DFT results

At the DFT (LDA) level, orthorhombic InB₂P₃ in No. 44 (remark: doubtful: it includes the strain energy of another functional's geometry) shows an E_form of -0.15 eV atom⁻¹.
According to DFT-r2SCAN, tetragonal barium iron tantalum oxide (Ba₂FeTaO₆) in No. 123 has an E_form of -2.92 eV atom⁻¹.
According to DFT-PBE, Na2TaNbO6 in R3 has a G_Hill of 55.39 GPa, a modulus of elasticity (Hill average) of 142.6 GPa, an elastic modulus C11 of 208.6 GPa, an elastic modulus C12 of 68.34 GPa, an elastic modulus C13 of 64.41 GPa and an elastic modulus C33 of 196.3 GPa.
According to DFT-PBE, neutral V_P in a sheet of FePTe₃ (30 atoms per supercell) (remark: doubtful: the moment doesn't fit the electron count, so bands are partly filled on this k-mesh) has a computed energy separation between the highest filled and lowest empty states of 0.000 eV.
At the MACE-MPA-0 (machine-learned potential) level, the (001) surface of Co2NiSi6 in Immm (11.2 Å film) shows a γ_surf of 1.52 J/m².
At the MACE-MPA-0 (machine-learned potential) level, monoclinic indium gallium scandium oxide (InGa₂ScO₆) in No. 8 shows a mean atomic volume of 12.4 Å^3/atom.
At the MS2 level, orthorhombic ordered W₀.₁₂₅Mo₀.₈₇₅N in No. 25 shows an electronic DOS in a window of about ±0.4 eV centered on the Fermi energy of 0.376 states/eV per atom.
According to DFT (LDA), hexagonal tungsten vanadium sulfide (WVS₄) in No. 187 has an electronic DOS in a window of about ±0.4 eV centered on the Fermi energy of 0.393 states/eV per atom, a spin polarisation near the Fermi level of -4.79 % and a largest atomic spin magnetic moment of 0.261 Bohr magnetons.
According to DFT-PBEsol, neutral C_N (site 5 of 5) in triclinic Zr₈C₃N₅ in No. 1 (32-atom supercell, elemental reference states) has a formation energy of 2.09 eV.
At the DFT-PBEsol level, cubic Co in No. 225 shows a total magnetic moment per atom of 1.64 Bohr magnetons per atom. In experiments on Co (Fm-3m), the saturation moment per atom is 1.7 μB (fcc, approximate value).
According to DFT-PBEsol, neutral Ti_Zr in orthorhombic hafnium zirconium titanium oxide (HfZr₂TiO₈) in No. 65 (24-atom supercell, elemental reference states) (remark: doubtful) has a formation energy of 1.12 eV.
At the DFT-PBEsol level, the (100) facet of theta-Al₂O₃ (17.4 Å thick film) (remark: doubtful: it includes the strain energy of another functional's geometry) shows a γ_surf of 0.78 J/m². Measurements on Al2O3 (phase not stated) find a mean surface energy of 0.9 J/m².
According to DFT (LDA), the (010) facet of monoclinic TiMoPt₂Ni₂ intermetallic in No. 8 (4.1 Å thick film) has a computed band gap of 0.00 eV.
At the DFT-PBEsol level, monoclinic Ge₂Si₅C in No. 6 shows an electronic DOS in a window of about ±0.4 eV centered on the Fermi energy of 0.132 states/eV per atom.
According to DFT-PBEsol, monoclinic NaLi₃C₂O₆ in No. 12 has a mean atomic volume of 10.3 Å^3/atom.
According to DFT-PBE, a thin (0001)-oriented layer of ordered In₀.₂₅Al₀.₇₅ (roughly 8 Å in thickness, outermost In sites occupied by Y) has a work function Φ of 3.50 eV.
According to DFT-PBEsol, neutral Nᵢ in beta-Ge₃N₄ in No. 176 (28-site supercell, μ_N at the N-rich limit) has a formation energy of 4.08 eV.
At the DFT-r2SCAN level, alpha-Ti in P63/mmc shows an electronic DOS in a window of about ±0.4 eV centered on the Fermi energy of 1.070 states/eV per atom.
At the DFT-PBE level, the (010) facet of orthorhombic silver thallium telluride (AgTlTe) in No. 62 (7.4 Å thick film) shows an average nearest-neighbor distance ⟨d_NN⟩ of 2.934 Å, a slab thickness d between the centres of the outermost atoms of 5.193 Å and a smallest interatomic separation of 2.765 Å.
According to PBE+D3(BJ), ZrTiSe4 in P2/m has an E_form of -1.22 eV atom⁻¹.
At the AM05 level, the (010) facet of orthorhombic titanium vanadium silicide (TiVSi₄) in No. 38 (7.0 Å thick film) shows an electronic DOS in a window of about ±0.2 eV centered on the Fermi energy of 0.525 states/eV per atom.
At the EAM (force field) level, L10 FePt in P4/mmm shows a mean atomic volume of 12.8 Å^3/atom. In experiments on it, the volume is 13.70 Å³/atom (diffraction).
According to DFT-PBE, the (010) facet of monoclinic PtPdSe₂S₂ in No. 14 (5.6 Å thick film) has an EA of 4.86 eV.
At the MACE-MPA-0 (machine-learned potential) level, neutral Ni_Pd in trigonal palladium nickel phosphide (PdNiP) in No. 157 (27-atom supercell, elemental reference states) shows a formation energy of 0.01 eV.